Computed values

PET-OMat-S (machine-learned potential) predicts that MgCoO2 [Pmc21] (remark: not the ground state; without LO-TO splitting) has a top optical phonon of 522 cm⁻¹. GFN1-xTB (tight binding) gives 4H-germanium carbide (remark: without LO-TO splitting) a top optical phonon of 685 cm⁻¹. LDA predicts that trigonal tellurium [P3121] (remark: without LO-TO splitting) has a top optical phonon of 125 cm⁻¹. Measurements on it find a highest zone-centre phonon of 140 cm⁻¹ (trigonal, 300 K, Raman scattering). MACE-MPA-0 (machine-learned potential) gives ordered ScIn0.5Al0.5O3 [R3] (remark: without LO-TO splitting) a top optical phonon of 634 cm⁻¹. EAM (force field) gives FeCoPt [P3m1] (remark: without LO-TO splitting) a top optical phonon of 274 cm⁻¹. EAM (force field) predicts that TiPd3Al2 [P-3m1] (remark: without LO-TO splitting) has a top optical phonon of 236 cm⁻¹. PBEsol predicts that ordered ZnS0.5Se0.5 [P-4m2] (+3% biaxial strain in the (100) plane, other dimensions held) (remark: without LO-TO splitting) has a top optical phonon of 262 cm⁻¹. PET-OMat-S (machine-learned potential) gives CoCuAl [P3m1] (remark: without LO-TO splitting) a top optical phonon of 317 cm⁻¹. PET-MAD-S 1.6 (machine-learned potential) predicts that K2PdC2 [P-3m1] (+2.4% uniaxial strain along [0001], other dimensions held) (remark: without LO-TO splitting) has a top optical phonon of 1774 cm⁻¹. Experimentally, unstrained K2PdC2 (P-3m1) has a highest zone-centre phonon of 1850 cm⁻¹ (powder, Raman). GFN1-xTB (tight binding) gives NiSi2 (nickel disilicide) [Fm-3m] (+0.75% biaxial strain in the (001) plane) (remark: without LO-TO splitting) a top optical phonon of 208 cm⁻¹. PET-OMAD-S (machine-learned potential) predicts that CsAu4Se3 [P4/mmm] (remark: without LO-TO splitting) has a top optical phonon of 159 cm⁻¹. PET-OMat-S (machine-learned potential) gives Mg4CePtAg2 [R-3m] (remark: without LO-TO splitting) a top optical phonon of 243 cm⁻¹. PBEsol predicts that zincblende Sn0.5Ge0.5 (at 4.5 GPa) (remark: without LO-TO splitting) has a top optical phonon of 250 cm⁻¹. PBE+D3 gives CsPbClBr2 [P4/mmm] (remark: without LO-TO splitting) a top optical phonon of 154 cm⁻¹. PBEsol gives YBiSbO4Br [I4/mmm] (-0.75% biaxial strain in the (001) plane) (remark: without LO-TO splitting) a top optical phonon of 574 cm⁻¹. LDA predicts that Al3As2Sb [Imm2] (remark: without LO-TO splitting) has a top optical phonon of 359 cm⁻¹. GFN1-xTB (tight binding) gives wurtzite Si0.5Ge0.5 [P63mc] (+2.4% biaxial strain in the (11-20) plane, other dimensions held) (remark: without LO-TO splitting) a top optical phonon of 309 cm⁻¹. In experiments on Si0.5Ge0.5 (diamond-type random alloy, Fd-3m), the highest zone-centre phonon is 490 cm⁻¹ (film, 300 K, Raman scattering). PBE predicts that ordered Ge0.5Si0.5S2 [I-4] (+1.5% uniaxial strain along [001]) (remark: without LO-TO splitting) has a top optical phonon of 507 cm⁻¹. PBE predicts that InGa2NAs2 [P3m1] (remark: without LO-TO splitting) has a top optical phonon of 492 cm⁻¹. MACE-MPA-0 (machine-learned potential) gives NbZr2TiO8 [P-4m2] (remark: without LO-TO splitting) a top optical phonon of 633 cm⁻¹. GFN1-xTB (tight binding) predicts that ordered Ge0.25Si0.75 [P3m1] (+1.2% biaxial strain in the (0001) plane) (remark: without LO-TO splitting) has a top optical phonon of 425 cm⁻¹. Experimentally, Ge0.25Si0.75 (diamond-type random alloy, Fd-3m) has a highest zone-centre phonon of 502 cm⁻¹ (film, 300 K, Raman scattering). PET-MAD-S 1.6 (machine-learned potential) gives ordered Hg0.5Zn0.5S0.5Te0.5 [R3m] (at 6 GPa) (remark: without LO-TO splitting) a top optical phonon of 328 cm⁻¹. PBE gives zinc-blende CdTe [F-43m] (+2% biaxial strain in the (111) plane) (remark: without LO-TO splitting) a top optical phonon of 128 cm⁻¹. When unstrained CdTe (F-43m) is measured, the highest zone-centre phonon is 141 cm⁻¹ (Raman scattering). PBE+D3(BJ) gives ZnTiO2Cl2 [Pmm2] (remark: without LO-TO splitting) a top optical phonon of 535 cm⁻¹. LDA gives KIn2CP [P4mm] (remark: doubtful: it relaxed to a cell whose proportions differ from the given one's by over 8%; without LO-TO splitting) a top optical phonon of 461 cm⁻¹. PBEsol gives hcp lithium (+1.2% biaxial strain in the (11-20) plane) (remark: without LO-TO splitting) a top optical phonon of 309 cm⁻¹. MACE-MPA-0+D3(BJ) (machine-learned potential) predicts that CdCl2 (cadmium chloride) [R-3m] (+4.5% shear strain between [1-100] and [0001]) (remark: without LO-TO splitting) has a top optical phonon of 230 cm⁻¹. LDA predicts that Pb2CdS2Se [P3m1] (remark: without LO-TO splitting) has a top optical phonon of 236 cm⁻¹. PET-OMAD-S (machine-learned potential) predicts that Ba2BiTaO6 [I4/m] (+1.2% uniaxial strain along [001]) (remark: without LO-TO splitting) has a top optical phonon of 740 cm⁻¹. PBEsol gives CdInAlO4 [R3m] (+1.5% biaxial strain in the (0001) plane, other dimensions held) (remark: without LO-TO splitting) a top optical phonon of 652 cm⁻¹. LDA predicts that PtSb2 (platinum diantimonide) [P-3m1] (remark: without LO-TO splitting) has a top optical phonon of 156 cm⁻¹. Experiment gives PtSb2 (Pa-3) a highest zone-centre phonon of 202 cm⁻¹ (single crystal, 295 K, far-infrared reflectivity). PBE gives CuAu-ordered Ga0.5Al0.5N (-1.5% uniaxial strain along [001]) (remark: without LO-TO splitting) a top optical phonon of 669 cm⁻¹.